DFT results

Calculations on tungsten trisulfide (Pm$\bar{3}$m) (+4.5% biaxial strain parallel to (001)) with r²SCAN yield a density of 4.260 g/cc, an avg. NN distance r$_{NN}$ of 2.367 angstrom, a shortest S–X distance (X in the first shell) of 2.295 angstrom, a longest S bond length in the first coordination shell of 2.438 angstrom and a relative change in the (001) interplanar spacing of -1.616 %.
Calculations on KLaSn$_{2}$Te$_{6}$ (P4/mmm) with PW91 yield a cell volume per atom of 39.1 A^3/atom.
With r²SCAN+D3(BJ), we obtain for BaIn2Al2 (Imm2) a DOS within ~0.2 eV of E$_{F}$ of 0.239 states/eV per atom.
Experimentally, TaTe2 (C2/m) has a volume of 26.32 Å³/atom (diffraction). Calculations on tantalum ditelluride (Pa$\bar{3}$) with PBE+D3(BJ) yield a cell volume per atom of 26.1 A^3/atom.